Simulation summary

Calculations on In$_{8}$NO$_{11}$ in No. 1 (widely separated impurity pair) with r2SCAN yield a total magnetic moment per cell of 2 Bohr magnetons and a largest local spin magnetic moment μ$_{spin}$ of 0.670 Bohr magnetons.

With SevenNet-l3i5 (machine-learned potential), we obtain for a neutral native O interstitial in ilmenite-type O$_{3}$SnZn (40-atom supercell, elemental reference states) an E$_{f}$ of 2.15 eV.

Calculations on SeSn$_{3}$Te$_{2}$ in No. 164 with PBEsol yield a cell parameter a of 4.373 Å, a c of 10.66 Å, a mass per unit volume of 6.495 g cm⁻³, a ⟨d$_{NN}$⟩ of 3.065 Å and a shortest interatomic distance of 2.997 Å.

Calculations on MoS$_{4}$W in No. 12 with LDA yield a calculated smallest valence-to-conduction band gap at the same k-point of 1.514 eV. In the lab, Mo0.5W0.5S2 (alloy, 2H, P63/mmc) shows a smallest direct gap of 1.94 eV (80 K, reflectance spectroscopy).

With PBEsol, we obtain for Bi2Sb2SeSTe4 in Cm a mixing enthalpy with respect to Cm BiSbSeTe$_{2}$ and Cm BiSbSTe$_{2}$ of 1.381 meV atom⁻¹.

With LDA, we obtain for B$_{2}$CoFe$_{2}$Ni(110) in No. 42 (3.5 Å slab) (remark: doubtful) a largest local spin magnetic moment μ$_{spin}$ of 2.285 Bohr magnetons.

Calculations on CdHgSSe(11$\bar{2}$0) in No. 156 (6.5 Å slab) with PET-OMAD-S (machine-learned potential) yield a specific surface energy of 0.26 J m⁻².

With r2SCAN, we obtain for InGaSe2 in Cm a CBM effective mass of 0.12 m_0.

With LAK, we obtain for a Li substitutional on Zn in rock-salt OZn in No. 225 (on 1 of 16 sublattice sites) (remark: doubtful: it includes the strain energy of another functional's geometry) a substitution energy of 0.10 eV.

Calculations on the (111) surface of K2Te in Fm-3m (4.8 Å film) with PBE yield a specific surface energy of 0.14 J m⁻².

With PBE, we obtain for GeInO$_{7}$ScSi in No. 1 (remark: doubtful: it includes the strain energy of another functional's geometry) a mixing enthalpy with respect to Cm In$_{2}$GeSiO$_{7}$ and Cm Sc$_{2}$GeSiO$_{7}$ of 1.532 meV atom⁻¹.

With r2SCAN, we obtain for a Li substitutional on Ni in B2 GaNi (on 1 of 16 sublattice sites) a D(E) averaged from about 0.4 eV below to about 0.4 eV above E$_{F}$ of 0.414 states/eV per atom.

Calculations on hexagonal NiSe(10$\bar{1}$0) in No. 194 (15.8 Å slab) with r2SCAN+rVV10 yield a work function φ of 5.24 eV.

Calculations on a sheet of AgNO2 in Imm2 (1 layer) with optB88-vdW yield an E$_{vac}$ − E$_{CBM}$ of 5.39 eV.

With LDA, we obtain for hexagonal GeO$_{2}$(0001) (5.6 Å slab) a specific surface energy of 2.02 J m⁻².

Calculations on GePt$_{2}$Si(010) in No. 11 (3.7 Å slab) with PBE yield a specific surface energy of 0.87 J m⁻².